C8H16CuN8Pt (P-1): calculated and measured properties

Volume: calculated: r²SCAN+rVV10 9.6 Å³/atom | experiment: 10.41 Å³/atom (298 K, diffraction)